C8H8N2Na2O14U (P-1): theory against experiment

### Volume
| source | value | notes |
|---|---|---|
| lab | 10.46 Å³/atom | 100 K, diffraction |
| r²SCAN+U | 10.45 Å³/atom | calculated |